DFT results

At the GLLB-SC level, β-Si3N4 (P63/m) (started as P63/m) shows a theoretical band gap of 7.09 eV. As measured, Si3N4 (amorphous) has a band gap of 5.0 eV (298 K).

At the PBE+D3(BJ) level, WNbTe4 (Pmn21) (+1.2% (100) biaxial strain) shows a longest distance from Nb to its first shell of neighbours of 2.929 Å and a strain normal to the (100) plane of -0.629 %.

At the DFT (PBE) level, Hf2ZrTiO8 (C222) (+1.2% biaxial strain in the (001) plane) shows an energy relative to the unstrained cell of 2.150 meV/atom and a mean in-plane stress, positive in tension of 2.131 GPa.

At the DFT (PBEsol) level, ordered Sr0.5Ca0.5ZrO3 (I-42m) shows a volume of 13.4 Å³ per atom.

According to MACE-MPA-0 (machine-learned potential), NiPdFe2 (P4/mmm) has a bulk modulus of 160 GPa.

According to HSE06@PBE, Sb2AsPO10 (C2) (-0.75% uniaxial strain along [001]) has a theoretical band gap of 3.90 eV.

According to CHGNet 0.3.0 (machine-learned potential), fluorite-type nickel disilicide (+1.5% (111) biaxial strain) has a volume of 13.0 Å³ per atom. Experimentally, unstrained NiSi2 (Fm-3m) has a volume of 13.17 Å³/atom (diffraction).

According to PET-OMat-S (machine-learned potential), Li2BaSe2 (I4/mmm) (remark: without LO-TO splitting) has a highest zone-center phonon of 379 cm⁻¹.

At the DFT (PBEsol) level, ordered Sc0.25Ga0.5Al0.25N (P-42m) shows a hole mass (harmonic mean over directions) of 1.615 m_e, a shear modulus (Hill average) of 74.16 GPa, a Young's modulus (Hill average) of 194.9 GPa, an elastic constant C11 of 238.3 GPa and an elastic constant C12 of 150.2 GPa.

At the rigid-ion Morse (force field) level, ordered Mg0.2Zn0.8O (I-4) (+1% (001) biaxial strain) shows a volume of 11.8 Å³ per atom.

According to DFT-LDA, ordered PbS0.5Se0.5 (P4/nmm) (shear strain of +2.25% between the [100] and [001] directions) (remark: without LO-TO splitting) has a highest zone-center phonon of 189 cm⁻¹.

At the DFT (PBE) level, a sheet of SiGeS2Se2 shows a mean distance to the nearest neighbour of 2.394 Å, a height between the outermost atoms of 3.008 Å, a lattice constant a of 3.491 Å, a lattice constant b of 5.985 Å and a mean distance from the Si site to its 6 nearest neighbours of 2.429 Å.

According to PBE+D3(BJ), an isolated sheet of In6Se5S (+2% uniaxial strain along the shortest lattice vector, other dimensions fixed) (remark: doubtful) has an electron affinity of 4.38 eV.

According to DFT (PBEsol), CaMg2Bi2 (P-3m1) (-1% uniaxial strain along [1-100]) has a lattice constant a of 4.703 Å, a lattice constant c of 7.610 Å, a density of 5.734 g/cm³, a mean distance to the nearest neighbour of 2.974 Å, a shortest distance from Mg to its first shell of neighbours of 2.903 Å and a longest distance from Mg to its first shell of neighbours of 2.974 Å. When unstrained CaMg2Bi2 (Al2CaSi2 type, P-3m1) is measured, the density is 5.8 g/cm³ (direct density measurement). When unstrained CaMg2Bi2 (CaAl2Si2 type, trigonal, P-3m1) is measured, a = 4.733, c = 7.678 Å (300 K, neutron powder diffraction).

At the PBE+D3 level, Bi2S3 (R-3m) shows a volume of 26.1 Å³ per atom. Experiment gives Bi2S3 (Pnma) a volume of 24.91 Å³/atom (diffraction).

At the DFT (PBEsol) level, ordered Ge0.5Si0.5O2 (Cmmm) (+2% (001) biaxial strain) shows a volume of 9.0 Å³ per atom.

According to DFT (PBE), B13Si2 (R-3m) has a volume of 9.0 Å³ per atom.

At the DFT (PBEsol) level, Ti2ScKO6 (I-42m) shows a volume of 10.9 Å³ per atom.

At the DFT-LDA level, WC (tungsten carbide) (P63mc) (+2.4% (0001) biaxial strain) shows a volume of 11.9 Å³ per atom. When unstrained WC (P-6m2) is measured, the volume is 10.32 Å³/atom (diffraction).

At the MACE-MPA-0 (machine-learned potential) level, PdTi7Si8 (Pm) shows a bulk modulus of 135 GPa.

According to HSE06@PBE, GeSi2N4 (Cc) (-3% (001) biaxial strain) has a theoretical band gap of 4.93 eV.

According to r2SCAN meta-GGA, TaSbO5 (I4mm) has a theoretical band gap of 2.30 eV.

At the DFT (PBEsol) level, Bi2RuFeO6 (R3) shows a density of states within about 0.2 eV of the Fermi level of 0.645 states/eV per atom, a spin polarisation near the Fermi level of -6.21 % and a largest spin moment on one atom of 3.628 μB.

At the SevenNet-l3i5 (machine-learned potential) level, Zr3CN2 (C2/m) (C2/m atomic arrangement with 44% mixed pairs) shows a formation energy of -1.48 eV per atom.